Simulation summary

| Crystal | Symmetry | System | experimental value | Theory | Work function [eV] |
|---|---|---|---|---|---|
| CuAgTi2(110) surface | P4mm, No. 99 | 8.9 Å film | - | DFT (PBE) | 4.30 |
| CuAuPtRu(110) surface | Pmm2, No. 25 | 6.7 Å film | - | DFT (PBE) | 5.20 |
| ordered TiSi0.5Ge1.5(100) surface | C2, No. 5 | 6.5 Å film | - | rev-vdW-DF2 | 4.50 |
| ThHg2 | P63/mmc | (11-20) surface, 7.2 Å film | - | DFT (PBEsol) | 4.13 |
| PdIr(110) surface | P4/mmm, No. 123 | 5.8 Å film | - | DFT (PBEsol) | 5.31 |
| C49 TiSi2(001) surface | Cmcm, No. 63 | 12.5 Å film | TiSi2 (Fddd): work function = 4 eV | PW91 | 4.46 |
| PtCdPb | P4/nmm | (100) surface, 14.2 Å film | - | DFT (PBE) | 4.03 |
| CSi7(010) surface | Cm, No. 8 | 5.4 Å film | - | DFT (PBEsol) | 4.99 |
| SnVSe4 | P2/m, No. 10 | nanosheet, 1 layer | - | r2SCAN meta-GGA | 5.78 |
| MoGeSi(100) surface | I4mm, No. 107 | 8.2 Å film | - | DFT (PBE) | 4.71 |
| Pd2LaSi2(100) surface | I4/mmm, No. 139 | 8.6 Å film | - | DFT (PBE) | 3.94 |
| Te | - | thin film exposing the (0001) face, about 14 Å thick, with S for the outermost Te | - | DFT (PBE) | 5.49 |
| SnMn3(0001) surface | P63/mmc, No. 194 | 8.5 Å film | - | RPBE | 4.07 |
| ordered Zr0.5Ti0.5Si(100) surface | Pmn21, No. 31 | 7.4 Å film | - | r2SCAN meta-GGA | 3.71 |
| Al4ZnPd(100) surface | I422, No. 97 | 12.4 Å film | - | WC | 4.11 |
| TiGeSb | - | (100) film, about 7 Å thick, with Sn for the outermost Sb | - | DFT (PBE) | 4.12 |
| epsilon-Hf3N2(11-20) surface | - | 11.2 Å film | - | DFT (PBEsol) | 3.18 |
| TaTiCN(11-20) surface | R3m, No. 160 | 6.1 Å film | - | DFT (PBE) | 3.85 |
| ordered NiGe0.5Si0.5(110) surface | Pmm2, No. 25 | 6.9 Å film | - | DFT (PBEsol) | 4.66 |
| SnSb | - | thin film exposing the (100) face, about 15 Å thick | - | WC | 4.20 |
| W2TaSi6(100) surface | C2/m, No. 12 | 11.9 Å film | - | r2SCAN meta-GGA | 4.37 |
| Al2VSc(110) surface | Pmmm, No. 47 | 9.1 Å film | - | DFT (PBEsol) | 3.93 |
| fluorite-type CoSi2(111) surface | Fm-3m, No. 225 | 15.5 Å film | CoSi2 (Fm-3m): work function = 4.4 eV (approximate mid-value of reported values) | DFT (PBE) | 5.07 |
| pyrite-type PdSe2(010) surface | - | 6.3 Å film | PdSe2 (puckered pentagonal layered, Pbca): work function = 4.88 eV (film, 20 layers, Kelvin probe force microscopy) | DFT (PBE) | 5.11 |
| GaIn2Te3(100) surface | Immm, No. 71 | 8.7 Å film | - | r2SCAN meta-GGA | 4.73 |
| CuSe2(100) surface | Pnnm, No. 58 | 10.1 Å film | - | r2SCAN meta-GGA | 5.20 |
| BaHfCCl | R3m | (11-20) surface, 3.6 Å film | - | DFT (PBE) | 2.12 |
| MgO | - | thin film exposing the (110) face, about 14 Å thick, with Ni for the outermost Mg | - | DFT (PBE) | 5.54 |
| PaC2 | - | thin film exposing the (001) face, about 9 Å thick | - | DFT-LDA | 4.71 |
| Zr | - | thin film exposing the (111) face, about 10 Å thick, with Hf for the outermost Zr | - | r2SCAN meta-GGA | 4.48 |
| NbP(110) surface | I41md, No. 109 | 8.3 Å film | - | PW91 | 3.99 |
| Sn2CuLi(11-20) surface | P-3m1, No. 164 | 8.5 Å film | - | DFT (PBE) | 4.05 |